Crystal  Symmetry  Case  measured  Functional  Result
ZrCdAl$_2$  No. 123  cell parameters taken from ZrGaAl$_2$  -  PBEsol  elastic stiffness c13 77.39 GPa; elastic stiffness c33 233.4 GPa; elastic stiffness c44 83.54 GPa; polycrystalline Poisson's ratio ν (Hill average) 0.248; longitudinal acoustic velocity (polycrystalline average) 6.367 km s⁻¹; polycrystalline transverse sound velocity 3.688 km s⁻¹
Ba$_2$ZnO$_3$  No. 71  +1% strain applied along the [100] axis  unstrained Ba2ZnO3 (C2/c): volume 17.36 Å³/atom (diffraction)  rigid-ion Morse (force field)  average volume per atom 17.6 Å³/atom